Computed values

Q: What does PBE give for a (110)-oriented slab of CuY (about 7 Å thick, with Sc for the outermost Y)?
A: The mean distance to the nearest neighbour is 2.830 Å, the height between the outermost atoms is 4.473 Å and the distance from a replaced site to the nearest atom of the rest of the film is 2.833 Å.

Q: What does PBE give for the (001) alpha-molybdenum disilicide surface (11.7 Å film) (remark: doubtful: it includes the strain energy of another functional's geometry)?
A: The surface energy is 2.35 J/m².

Q: What does optB88-vdW give for a free-standing 2D crystal of SSeW (Cm, no. 8) (3 layers) (remark: doubtful)?
A: The ionization potential is 5.16 eV.

Q: What does LDA give for a free-standing 2D crystal of BiSb<sub>3</sub>Te<sub>6</sub> (Cm, no. 8) (1 layer)?
A: The theoretical band gap is 0.29 eV.
In experiments on bulk BiSb3Te6 (alloy, R-3m), the band gap is 0.17 eV (FTIR absorption edge).